Computed values

LDA predicts that tetragonal Li2SO4 in I-42d has an E_form of -2.19 eV per atom. Experiment gives Li2SO4 (II, P21/c) a formation enthalpy of -2.1238 eV/atom. VASP (r²SCAN) gives GaP with 1.5×10¹³ cm⁻³ Mg at +0.5% strain (remark: the next with an even envelope) a separation from the next energy level of 28.9 meV. Our DFT code (r²SCAN, Freysoldt) gives the S center in Al48N48 a depth of the (+/−) charge transition level of 0.0305 eV and an effective U of 0.567 eV. r²SCAN+rVV10 predicts that perovskite KMgF3 has a self-trapped hole (STH) binding energy of 1.29 eV and a separation between the STH level and the top of the valence band of 4.01 eV. Quantum ESPRESSO (PBE, equivalent core) predicts that the H3CO–Si–Si(O)(O)–H surface dimer under −1% strain has a shift of the oxygen 1s core level of 0.02 eV and a right-atom Si 2p core level shift of 2.50 eV. r2SCAN gives sinhalite (MgAlBO4) a V/N of 8.6 Å^3/atom. In the lab, it shows a volume of 8.66 Å³/atom (diffraction). r²SCAN+rVV10 predicts that TlPbI3 in Cmcm has a D_calc of 6.48 g/cm^3, a signed distance to the hull of all other phases (positive above) of -1 meV atom⁻¹ and an E_coh of 2.70 eV per atom. As measured, TlPbI3 (Cmcm) has a density of 6.39 g/cm³ (single crystal). r2SCAN gives rhombohedral YAlO3 in R-3c an E_form of -3.62 eV per atom. Measurements on YAlO3 (perovskite, Pnma) find a formation enthalpy of -1813.4 kJ/mol (298 K). PBE gives a surface with H2P–Si(O)(O)–Si–H dimers under +0.5% strain a destabilisation due to strain and steric congestion of 0.91 eV per dimer and an E_ion of 4.54 eV. r2SCAN predicts that orthorhombic Mg3Rh8In4Sn3 in Cmmm has a V/N of 16.9 Å^3/atom. Our DFT code (PBEsol) gives GaN: GaN with 2 N and 2 H added, in charge state +2, structure f59e62 an E − E_start of -0.28 eV. PBEsol predicts that AlIn3As4 deformed to +1.35% strain has an energy above the parent binary compounds of 7.7 meV atom⁻¹. a fit to the RPA's screening (on r²SCAN's bands) predicts that trigonal BiSCl in P-3m1 has a screening wave vector of 1.19 Å⁻¹. VASP (PBE) and PyCCE gives the negatively charged NV center with a back tin atom in cubic SiC at ¹³C and ²⁹Si abundances of 2.48% and 1.8% a ¹³C Fermi contact term at C1 of 60.1 MHz, a nuclear-spin memory qubits per defect center of 0.380, a spin dephasing time T_2* of 2.19 µs and a Hahn-echo decay time of 1.46 ms. r2SCAN predicts that monoclinic BaPdP in P21/c has a V/N of 25.3 Å^3/atom. r²SCAN+rVV10 gives SrNi2Sb2 in I4/mmm a D_calc of 7.11 g/cm^3, a signed distance to the hull of all other phases (positive above) of 11 meV atom⁻¹, an E_coh of 4.04 eV per atom and a density of states at the Fermi level of 0.46 per eV per atom. r2SCAN predicts that the (112) surface of ThRh2B2C in I4/mmm has a γ_surf of 1.89 J/m^2. r2SCAN gives tetragonal BaCu2S2 in P42/m an E_form of -1.08 eV per atom. VASP (LAK) predicts that the cation-first GaInAsSb-on-InAs heterojunction at a strain of −1% (remark: positive if it keeps its carrier in the second material) has a valence-band discontinuity ΔE_V of -0.356 eV and a conduction band discontinuity of 0.0585 eV. PBE gives LiPt in P-6m2 a D_calc of 12.03 g/cm^3, a signed distance to the hull of all other phases (positive above) of -121 meV atom⁻¹, an E_coh of 4.19 eV per atom and a density of states at the Fermi level of 0.31 per eV per atom. r2SCAN predicts that B2 CoAl has a V/N of 11.4 Å^3/atom. r2SCAN predicts that orthorhombic Tb3NS3 in Pnma has an E_form of -2.30 eV per atom. r2SCAN predicts that an orthorhombic AcNiGe2(100) slab in Pmmn (without spin polarization) has a work function φ of 3.51 eV. Our DFT code (PBEsol) predicts that C: diamond with 1 N, 2 Si and 1 H added, and 4 C removed, in charge state −1, structure 554f88 has an E − E_start of 1.21 eV.